With r2SCAN, we obtain for PtAl2 (space group Fm-3m) an enthalpy of formation of -1.0 eV per atom. In the lab, it shows a formation enthalpy of -252 kJ/mol, or -0.8706 eV/atom (quoted from the de Boer and Pretorius compilations).